Calculated properties

GFN1-xTB (tight binding) gives cubic WS3 (#221) (biaxial ε∥ = +1.2%, (111) plane) (remark: without LO-TO splitting) a top zone-centre optical mode of 417 cm⁻¹.

DFT-PBEsol gives trigonal B2NP (#156) (remark: without LO-TO splitting) a top zone-centre optical mode of 962 cm⁻¹.

r²SCAN+D3(BJ)-ATM gives orthorhombic Ga3P2As (#44) (remark: without LO-TO splitting) a top zone-centre optical mode of 381 cm⁻¹.

DFT-PBEsol gives tetragonal TiPbSr2O6 (#87) (remark: without LO-TO splitting) a top zone-centre optical mode of 731 cm⁻¹.

MACE-MPA-0 (machine-learned potential) predicts that cubic InSc3N4 (#221) (P = 5 GPa) (remark: without LO-TO splitting) has a top zone-centre optical mode of 511 cm⁻¹.

Measurements on AlN (F-43m) find a highest zone-centre phonon of 646 cm⁻¹ (film, infrared spectroscopic ellipsometry). DFT-r2SCAN gives B1 AlN (biaxial ε∥ = -3%, (110) plane) (remark: without LO-TO splitting) a top zone-centre optical mode of 585 cm⁻¹.

In experiments on unstrained TaLaO4 (P21/c), the highest zone-centre phonon is 832 cm⁻¹ (polycrystal, 97.5% dense, infrared reflectivity fit). DFT-r2SCAN gives monoclinic TaLaO4 (#13) (+1% uniaxial strain parallel to [001]) (remark: without LO-TO splitting) a top zone-centre optical mode of 793 cm⁻¹.

DFT-PBE predicts that tetragonal HfGeO4 (#115) (with the lattice vectors of HfTiO4) (remark: without LO-TO splitting) has a top zone-centre optical mode of 693 cm⁻¹.

MACE-MPA-0 (machine-learned potential) gives orthorhombic NbHf2TaSi4 (#47) (remark: without LO-TO splitting) a top zone-centre optical mode of 373 cm⁻¹.

DFT-PBEsol gives trigonal In2NP (#156) (remark: without LO-TO splitting) a top zone-centre optical mode of 487 cm⁻¹.

Experimentally, unstrained InP (zinc blende, F-43m) has a highest zone-centre phonon of 305 cm⁻¹ (single crystal, 300 K, Raman scattering). DFT (LDA) gives zinc-blende InP (biaxial ε∥ = -3%, (001) plane) (remark: without LO-TO splitting) a top zone-centre optical mode of 324 cm⁻¹.

Measurements on InSe (gamma (layered), R3m) at ambient pressure find a highest zone-centre phonon of 227 cm⁻¹ (Raman). vdW-DF2 predicts that γ-InSe (#160) (P = 4.5 GPa) (remark: without LO-TO splitting) has a top zone-centre optical mode of 221 cm⁻¹.